Computed values

Bi(OH)F2 [Cc, no. 9] was studied in r²SCAN, static, by perturbation theory, where its static Kurtz–Perry coefficient d_KP equals 1.98 pm/V and its max. static d_eff (all polarizations parallel) equals 3.12 pm/V. Within anisotropic Eliashberg theory in PBEsol, La3SnC [Pm-3m] is found to have an anisotropic Eliashberg T_c of 7.6 K. Within r²SCAN+rVV10, thallium antimony sulfide [R-3m, no. 166] is found to have a DOS effective mass of electrons m_de of 0.40 m_e, an electron effective mass in the lightest direction of 0.17 m_e, a heaviest principal electron mass of 0.19 m_e, a splitting between the lowest and next conduction bands at the conduction band minimum of 1.29 eV, a hole DOS mass of 0.19 m_e and a m_h* along the lightest direction of 0.17 m_e. Within r2SCAN meta-GGA, cesium lead fluoride [Amm2, no. 38] is found to have an optical permittivity ε_opt of 2.84. Within r²SCAN+rVV10, Ru2Ge3 [Pbcn] is found to have an E_hull (compound itself excluded from the hull) of -82 meV per atom. Within r2SCAN meta-GGA, K2NaScF6 [I4/m, no. 87] is found to have a mass per unit volume of 2.89 g/cm3, an E_hull (compound itself excluded from the hull) of -31 meV per atom and an atomization energy per atom of 4.79 eV per atom. CuI3 [R-3m, no. 166] was studied in r²SCAN+D4, where its mass per unit volume equals 4.84 g/cm3, its E_hull (compound itself excluded from the hull) equals 163 meV per atom and its DOS at the Fermi level equals 0.19 per eV per atom. HfGeTe [P4/nmm, no. 129] was studied in r2SCAN meta-GGA, where its Fermi velocity (RMS average) equals 7.82 10⁵ m/s and its ratio of the second-smallest to the smallest plasma frequency equals 4.4. Y2InGe2 [P4/mbm] was studied in r2SCAN meta-GGA, where its V/N equals 22.8 Å^3/atom. Within HSE06 hybrid DFT, BiGa2Se4 [P4/nnc, no. 126] is found to have a calculated minimum direct band gap of 2.86 eV. bismuth oxide bromide [Pnma, no. 62] was studied in HSE06 hybrid DFT, where its calculated minimum direct band gap equals 3.82 eV. In the lab, BiOBr (P4/nmm) shows a smallest direct gap of 3.0 eV (293 K, optical absorption). alpha-boron trioxide was studied in r²SCAN+rVV10, where its V/N equals 8.9 Å^3/atom. Experimentally, it has a volume of 9.05 Å³/atom (diffraction). Within HSE06 hybrid DFT, Li2CN2 [I4/mmm] is found to have a formation energy per atom of -0.69 eV per atom. ScCuCd [P-62m, no. 189] was studied in anisotropic Eliashberg theory in r²SCAN, where its anisotropic Migdal–Eliashberg critical temperature T_c calculated with r²SCAN equals 0.7 K. Within r²SCAN+rVV10, from the Fermi surface, BaCu6P2 [I4/mmm, no. 139] is found to have a mean free-carrier plasma frequency ω_pl of 4.65 eV. HgWO4 [P2/c] was studied in r²SCAN, averaged at 300 K, where its direction-averaged hole mass equals 1.14 m_e. SrSbSeF [P2_1/m, no. 11] was studied in r2SCAN meta-GGA, where its plasmonic quality factor −ε_1/ε_2 at 633 nm equals 0.35, its R(633 nm) equals 51 % and its visible light transmittance of a film 10 nm thick equals 75 %. Within r²SCAN+rVV10, Cs2SrCdBr6 [I4/m, no. 87] (remark: with a line 91% as strong at 77 cm⁻¹) is found to have a wavenumber of the most intense Raman band of 175 cm^-1. TlCrSe2 [R-3m, no. 166] was studied in r²SCAN+rVV10, where its total magnetic moment per atom equals 0.76 μ_B/atom. Within r²SCAN, from the Fermi surface, Lu3IrSiTe2 [R3m] is found to have a mean free-carrier plasma frequency ω_pl of 2.84 eV. Within r²SCAN+D4, antimony trifluoride [R-3, no. 148] is found to have a total magnetic moment per atom of 0.00 μ_B/atom. Within r²SCAN+rVV10, TlBiSe2 [R-3m] is found to have a static ε_r of 84.6. TlLaMo2O8 [P4/nnc, no. 126] was studied in HSE06 hybrid DFT, where its calculated E_g equals 4.68 eV. Within r²SCAN+rVV10, ThTiBr8 [P-43m] is found to have a formation energy per atom of -1.45 eV per atom.